Simulation summary

With PET-OMat-S (machine-learned potential), we obtain for Ir4CuFeSe8 (F-43m) (-0.5% axial strain in the [001] direction) (remark: not the ground state) an average volume per atom of 20.4 Å^3/atom.
Calculations on AlSc2YN4 (I-4m2) with PBEsol yield an average volume per atom of 11.5 Å^3/atom.
With PBEsol, we obtain for ordered Hf0.75Zr0.25O2 (Pmm2) (+1.6% isotropic strain within the (100) plane) an average volume per atom of 11.1 Å^3/atom.
Calculations on ordered In0.5Ga0.5Sb (P3m1) (-1% axial strain in the [11-20] direction) with PET-OMAD-S (machine-learned potential) yield an average volume per atom of 31.4 Å^3/atom.
Calculations on ordered GeSe0.5Te0.5 (P4/mmm) with LDA yield an average volume per atom of 23.3 Å^3/atom.
With PBEsol, we obtain for Cd3PAs (P-6m2) an average volume per atom of 25.1 Å^3/atom.
With PBEsol, we obtain for beta-tridymite SiO2 (P63/mmc) (+2.4% biaxial strain in the (0001) plane) an average volume per atom of 17.7 Å^3/atom. In the lab, unstrained SiO2 (P63/mmc) shows a volume of 15.23 Å³/atom (diffraction).
With r²SCAN, we obtain for Zr2ScKO6 (Pmm2) an average volume per atom of 14.4 Å^3/atom.
With PBEsol, we obtain for InYTeSe (R3m) an average volume per atom of 29.4 Å^3/atom.
With SevenNet-l3i5 (machine-learned potential), we obtain for Sb2V2P3Cl3 (Pmm2) an average volume per atom of 22.9 Å^3/atom.
With PET-OMAD-S (machine-learned potential), we obtain for ordered Sn0.2Si0.8C (P3m1) an average volume per atom of 11.4 Å^3/atom.
With PET-MAD-S 1.6 (machine-learned potential), we obtain for dimolybdenum nitride (Mo2N) (P-3m1) an average volume per atom of 12.0 Å^3/atom. In the lab, Mo2N (I41/amd) shows a volume of 11.76 Å³/atom (diffraction).